First-principles data

We ran LAK on trigonal TiMo3Se2Te6 (space group P3m1) (+1% [1-100] uniaxial strain) and found that its density of states within about 0.4 eV of the Fermi level is 0.224 states/eV per atom.
When trigonal Ga2PSb (space group P3m1) (+0.5% [1-100] uniaxial strain) is calculated with PET-OMat-S (machine-learned potential), the volume is 25.4 Å³/atom.
We ran EAM (force field) on Pt2AgAu5 (space group I4/mmm) (-2% uniaxial strain along [110]) (remark: without LO-TO splitting) and found that its top optical phonon is 168 cm-1.
We ran HSEsol on orthorhombic La2PdPt (space group Amm2) (at the lattice parameters of La2PdCu) and found that its calculated band gap is 0.00 eV.
We ran r²SCAN+rVV10 on Sr2MnSnO6 (space group I4/m) (+2.4% biaxial strain in the (001) plane, other dimensions held) and found that its largest spin moment on one atom is 2.653 μB, its energy relative to the unstrained cell is 16.72 meV/atom and its mean in-plane stress, positive in tension is 8.790 GPa.
We ran LDA on RuAl2 (space group Fddd) (-0.75% uniaxial strain along [010]) and found that its energy relative to the unstrained cell is 0.768 meV/atom and its uniaxial stress, positive in tension is -2.470 GPa.
We ran rVV10 on tetragonal SrPb3O4 (space group I4mm) and found that its volume is 19.9 Å³/atom.
We ran PET-OMAD-S (machine-learned potential) on BaMg2PtSi (space group I4mm) and found that its energy of formation is -0.54 eV/atom.
When monoclinic MgZnCd2Te4 (space group Cm) (-1.5% (010) biaxial strain) is calculated with HSE06, the calculated smallest direct gap is 1.969 eV.
We ran PET-MAD-S 1.6 (machine-learned potential) on wurtzite SiGe (space group P63mc) and found that its energy relative to the zinc blende structure is 17.12 meV/atom.
When BaCaSnBi (space group Pmmm) is calculated with BEEF-vdW, the volume is 35.2 Å³/atom.
When CdZn4SeTe4 (space group R3m) is calculated with HISS, the bulk modulus is 51 GPa.
When Na2H2ClF3 (space group Pm) is calculated with r²SCAN, the lowest optical phonon at the zone centre (negative if imaginary) is 62.03 cm⁻¹.
When cubic NaCdIrH6 (space group F-43m) is calculated with r²SCAN, the lowest optical phonon at the zone centre (negative if imaginary) is 68.79 cm⁻¹.
When cubic NbCo2Pt (space group Fm-3m) is calculated with optB88-vdW, the lowest optical phonon at the zone centre (negative if imaginary) is 128.5 cm⁻¹.
We ran WC on RbCsSc2S4 (space group P-6m2) and found that its energy of formation is -1.79 eV/atom.
We ran PET-MAD-S 1.6 (machine-learned potential) on hexagonal Zr3CuAl3Si2 (space group P-62m) and found that its shear modulus (Hill average) is 62.85 GPa, its Young's modulus (Hill average) is 161.1 GPa, its elastic constant C11 is 180.1 GPa, its elastic constant C12 is 79.02 GPa, its elastic constant C13 is 100.1 GPa and its elastic constant C33 is 190.1 GPa.
When cubic GaNbF6 (space group Fm-3m) is calculated with PBEsol (remark: without LO-TO splitting), the top optical phonon is 659 cm-1.
When Sc6SiGeC2 (space group Fm-3m) is calculated with PBEsol, the volume is 16.9 Å³/atom.
When SrMoO3 (space group C2/m) is calculated with BEEF-vdW, the volume is 13.0 Å³/atom.
We ran r²SCAN on tetragonal Ta3NbMo2 (space group P4/mmm) and found that its volume is 17.1 Å³/atom.
We ran r²SCAN on monoclinic Ba4SnSiSe8 (space group Pm) and found that its volume is 32.3 Å³/atom.
When LiReO4 (space group I-4) is calculated with PBEsol, the energy of formation is -1.82 eV/atom. Experiment gives LiReO4 (phase not stated) a formation enthalpy of -253.4 kcal/mol (298 K).
When Cs2Li2OIBr (space group I4mm) is calculated with PBEsol, the mean electron mass is 0.59 m_e.
We ran PET-OMAD-S (machine-learned potential) on orthorhombic InAl2SbAs2 (space group Immm) and found that its volume is 21.4 Å³/atom.
When monoclinic Cd6STe5 (space group C2/m) is calculated with PBEsol, the energy of formation is -0.29 eV/atom.
When monoclinic MgV2O6 (space group C2/m) is calculated with r²SCAN (remark: doubtful: the cells may differ in a second way, such as a distortion that only some of them made, so their differences needn't come from the stated change), the density is 3.164 g/cm³.
We ran PBEsol+DMFT on cubic TiV4W (space group F-43m) (-1% (001) biaxial strain) and found that its largest lasting moment of a d shell in the paramagnet is 0.189 μB, its largest instantaneous moment of a d shell is 1.864 μB and its mass enhancement of the quasiparticles is 1.178.
We ran PBEsol on GaAl2N3 (space group P-3m1) (at 2 GPa) and found that its calculated band gap is 2.85 eV. As measured, GaAl2N3 (alloy, P63mc) has a band gap of 4.87 eV (film, optical transmittance and reflectance).
When CuAg2C3N3S3 (space group Cm) is calculated with HSE06, the calculated band gap is 3.26 eV.
We ran SOGGA11 on half-Heusler TiPtGe (-1% [001] uniaxial strain) and found that its lowest optical phonon at the zone centre (negative if imaginary) is 198.0 cm⁻¹.
We ran AM05 on L10 TaIr and found that its energy of formation is -0.59 eV/atom.